[DFT (r2SCAN)] CaYSeS in P4/mmm, #123, 1 + 1 superlattice: volume = 23.2 Å³/atom
[DFT-PBEsol] zirconia in Pnma, #62: volume = 14.2 Å³/atom [observed: ZrO2 (P21/c): volume 11.88 Å³/atom (diffraction)]